DFT results

## AgC2N3 [Cmcm]
PET-MAD-S 1.6+D3(BJ) (machine-learned potential) results
formation energy: 0.33 eV atom⁻¹

## PtNi2Ge [I-4m2]
LDA results
calculated energy band gap: 0.00 eV

## PbSe2Zn [P4/mmm]
M06-SX results
calculated energy band gap: 0.00 eV

## CO2 [Cc]
DD-PBE0 results
calculated minimum direct band gap: 11.36 eV

## B4CCl6O [R3m]
CAM-B3LYP results
calculated minimum direct band gap: 8.646 eV

## Pb4HgS5 [I4]
PET-OMAD-S (machine-learned potential) results
lowest zone-centre optic mode frequency (negative when imaginary): -45.57 cm-1

## Rh3TiZr2 [Immm], +4.5% axial strain along [001] at fixed cross-section
r2SCAN results
avg. NN distance rNN: 2.689 angstrom
shortest bond length from Ti to its first coordination sphere: 2.649 angstrom
longest Ti–X distance (X = first-shell neighbor): 2.693 angstrom

## K5P2Rb [P3m1]
PET-OMat-S (machine-learned potential) results
remark: without LO-TO splitting
top zone-centre optical mode: 157 cm-1

## B2 InPd, (111) biaxial strain, ε = +1.5%
vdW-DF-cx results
remark: doubtful
elastic strain energy: 4.221 meV atom⁻¹

## Cu4InZn [F-43m]
r2SCAN results
average DOS within approximately ±0.2 eV of the Fermi level: 0.398 states/eV per atom

## Ca2Pd2Zn [Immm], +1.8% shear deformation between [010] and [100]
BLYP results
calculated energy band gap: 0.00 eV

## CuPt [C2]
EAM (force field) results
volume: 12.8 Å^3/atom

## MgSc3Se [Cmmm]
r2SCAN results
average DOS within approximately ±0.2 eV of the Fermi level: 0.742 states/eV per atom

## MgPbSnTe3 [C2/c], C2 ordering, 71% unlike pairs
HSE06 results
remark: doubtful: a label or description may not fit the structure that was computed
optical transition energy (median): 2.711 eV
energy relative to the Imm2 ordering: -1.751 meV atom⁻¹

## TaV2Ni6Zn3 [Cmmm]
BEEF-vdW results
formation energy: -0.23 eV atom⁻¹

## HfSe3TeTi [Cm]
rev-vdW-DF2 results
average DOS within approximately ±0.2 eV of the Fermi level: 0.267 states/eV per atom

## Cd4MgS3Se2 [C2/m]
PET-OMat-S (machine-learned potential) results
volume: 21.4 Å^3/atom

## CaIrLaNi [Amm2]
PET-OMat-S (machine-learned potential) results
volume: 23.2 Å^3/atom

## GaHfMnPd [F-43m]
MACE-MPA-0 (machine-learned potential) results
bulk modulus B: 113 GPa

## EuAu [Cmcm], -1.6% biaxial strain in the (001) plane
PBEsol results
average DOS within approximately ±0.2 eV of the Fermi level: 2.446 states/eV per atom
Fermi-surface average of vF: 1.371 10⁵ m/s
spin polarisation near the Fermi level: 75.91 %
largest single-site spin moment (m_max): 6.574 Bohr magnetons
elastic strain energy: 3.377 meV atom⁻¹
half-trace of the in-plane stress tensor (compression negative): -1.062 GPa

## Lu2O3 [P-3m1], at the lattice parameters of Tb2O3
PBEsol results
avg. NN distance rNN: 2.271 angstrom
average of the 7 shortest interatomic distances from the Lu site: 2.367 angstrom

## Hf3S4Te4V [P3m1], +2.4% shear deformation between [11-20] and [0001]
r2SCAN+rVV10 results
σ_shear: 0.156 GPa

## Hf2FeN [P63/mmc]
PBEsol results
total magnetic moment per atom: 0.18 μ_B/atom

## Hf2Sn [P63/mmc]
HSE06 results
C33: 254.3 GPa
C44: 52.87 GPa
VRH Poisson's ratio: 0.276
longitudinal sound speed in the polycrystalline material: 4.072 km/s
polycrystalline transverse sound velocity: 2.265 km/s
elastic Debye temperature θD: 270.4 K

## Mg2Se2Te5Zn5 [R3m], at the lattice parameters of Mg2Cd5Se2Te5
PBEsol results
average electron effective mass: 0.07 m0

## B2O4Zn [I4/m]
PBEsol results
C13: 1.82 GPa
C33: 413.1 GPa
C44: 26.65 GPa
VRH Poisson's ratio: 0.175
longitudinal sound speed in the polycrystalline material: 5.809 km/s
polycrystalline transverse sound velocity: 3.644 km/s

## C6F4I2 [P21/c], at 1 GPa
rVV10 results
volume: 16.2 Å^3/atom
experiment: C6F4I2 (P21/c) at ambient pressure: volume 17.39 Å³/atom (180 K, diffraction)

## In2N5Sc3 [Immm]
r2SCAN results
longest Sc–X distance (X = first-shell neighbor): 2.292 angstrom

## Li2PbF6 [R3]
PBEsol results
volume: 12.6 Å^3/atom

## B6NbZr2 [R-3m]
PET-OMat-S (machine-learned potential) results
volume: 10.0 Å^3/atom

## S7Sn4Te [P3m1], (0001) biaxial strain, ε = +3%
r2SCAN+D3(BJ) results
remark: without LO-TO splitting
top zone-centre optical mode: 307 cm-1

## GaGeV4 [P4/mmm]
MS0 results
remark: doubtful: it includes the strain energy of another functional's geometry
formation energy: -0.33 eV atom⁻¹